DFT results

Compound & Space group & Case & Theory & Remark & Result & experiment \\
\hline
Zn2PdAl & F-43m & - & vdW-DF & - & formation energy -0.35 eV/atom & - \\
ZrTa4C5 & R-3m & +1.6% uniaxial strain along [0001] & DFT (r2SCAN) & - & DOS near EF (about ±0.2 eV) 0.277 states/eV per atom; strain energy per atom 4.183 meV/atom; uniaxial stress (+ tensile, − compressive) 7.207 GPa & - \\
orthorhombic FeCoPt & Imm2, no. 44 & +2% uniaxial strain along [010] & LAK & - & DOS near EF (about ±0.2 eV) 0.710 states/eV per atom; average band velocity magnitude at EF 3.738 10⁵ m/s; spin polarization P close to the Fermi level -66.21 %; maximum spin magnetic moment on a single atom 3.115 μB & - \\
hexagonal tungsten(IV) sulfide & P6_3/mmc, no. 194 & +2.4% biaxial strain in the (0001) plane & DFT (LDA) & without LO-TO splitting & highest optical phonon frequency at Γ 433 1/cm & WS2 (P63/mmc): highest zone-centre phonon = 438 cm⁻¹ (at 300 K, by infrared reflectance, on a pressed pellet) \\